DFT results

Q: What does DD-r2SCANH give for AlH₆Lu (#166)?
A: The calculated band gap is 3.3 eV.

Task: estimate the HSE result for potassium hydrogen fluoride (#194).
Answer: calculated band gap 8.7 eV

Q: What does WC give for AsHg₃I₃ (#6)?
A: The calculated band gap is 0.3 eV.

Q: What does HSE give for CuPS₃ (#136)?
A: The calculated band gap is 2.2 eV.
Experiment gives it a band gap of 2.2 eV (298 K, UV-vis diffuse reflectance).

Task: estimate the DD-RSH-CAM result for vacancy-ordered double perovskite rubidium chloroplatinate.
Answer: calculated band gap 5.0 eV

Q: What does r²SCAN give for Mg₂Se₂Te₅Zn₅ (#160) (in the unit cell of Mg₂Cd₅Se₂Te₅)?
A: The calculated band gap is 0.8 eV.

Q: What does HISS give for CdTi₄Zn (#59)?
A: The calculated band gap is 0.0 eV.

Task: estimate the HSE result for lanthanum pyrosilicate (#4).
Answer: calculated band gap 5.1 eV

Task: estimate the HSE06+D3 result for elemental fluorine (#166) (at a pressure of 6 GPa) (remark: doubtful: two programs disagree under rVV10).
Answer: calculated band gap 5.4 eV

Q: What does HSE give for K₂NiO₄Pb (#10) (FM)?
A: The calculated band gap is 2.3 eV.

Task: estimate the B3PW91 result for MgV2O5 (Cmcm) (+3.38% shear strain between [001] and [100]).
Answer: calculated band gap 3.5 eV

Q: What does DFT-LDA give for Au₂BiIn (#47)?
A: The calculated band gap is 0.0 eV.

Task: estimate the HSEsol result for HLi₂PPb (#63).
Answer: calculated band gap 0.0 eV

Q: What does r²SCAN give for AsBaSb (#11) (+0.5% uniaxial deformation along [001])?
A: The calculated band gap is 0.0 eV.

Task: estimate the MN12-SX result for WO3 (Pm-3m) (at 10 GPa).
Answer: calculated band gap 2.1 eV
When WO3 (phase not stated) at ambient pressure is measured, the band gap is 2.8 eV (indirect, approximate).

Q: What does GW (G₀W₀@r2SCAN) give for BaMg₂O₇Si₂ (#15) (+2% strain along [100], no Poisson relaxation)?
A: The calculated band gap is 7.2 eV.

Q: What does GGA-PBEsol give for Ge₃Y₅ (#193) (at a pressure of 3 GPa)?
A: The calculated band gap is 0.0 eV.
As measured, Ge3Y5 (P63/mcm) at ambient pressure has a band gap of 0 eV (metallic, no gap).

Task: estimate the r2SCAN+rVV10 result for LaNaO₆Ta₂ (#225).
Answer: calculated band gap 0.0 eV

Task: estimate the r²SCAN result for CdTaNi2 (P4/mmm).
Answer: calculated band gap 0.0 eV

Task: estimate the DD-r2SCANH result for NaLiNb2S4 (P-3m1).
Answer: calculated band gap 1.1 eV

Task: estimate the vdW-DF-C09 result for C₄H₆N₆O₃ (#15) (biaxially strained by +2.4% in the (001) plane).
Answer: calculated band gap 2.4 eV

Task: estimate the HSE result for CdMgPd₂Sr (#119).
Answer: calculated band gap 0.0 eV

Q: What does GGA-PBEsol give for Cu₄Ni₃Ru (#35)?
A: The calculated band gap is 0.0 eV.

Task: estimate the HSE result for Ca3SiO (Imma).
Answer: calculated band gap 0.6 eV
As measured, Ca3SiO (Imma) has a band gap of 0.87 eV (powder, diffuse reflectance).

Task: estimate the GGA-PBEsol result for BaO₆Sb₄ (#123).
Answer: calculated band gap 0.0 eV

Q: What does HSE give for hcp Rh (P63/mmc)?
A: The calculated band gap is 0.0 eV.
Measurements on Rh (Fm-3m) find a band gap of 0 eV (a metal, no gap).

Q: What does MS2 give for Cl₆CoNi (#162)?
A: The calculated band gap is 0.0 eV.

Q: What does r²SCAN give for Bi₂S₄Sc (#166)?
A: The calculated band gap is 0.0 eV.

Q: What does evGW@r2SCAN give for caesium selenite (#150)?
A: The calculated band gap is 7.2 eV.

Task: estimate the GGA-PBEsol result for AuMgZr (#189) (in the unit cell of MgZrPd).
Answer: calculated band gap 0.0 eV

Q: What does WC give for PbS₄Te₂Zn₅ (#146)?
A: The calculated band gap is 1.9 eV.

Task: estimate the GGA-PBEsol result for scandium(III) oxide (#61).
Answer: calculated band gap 3.9 eV
Measurements on Sc2O3 (Ia-3) find a band gap of 6.3 eV.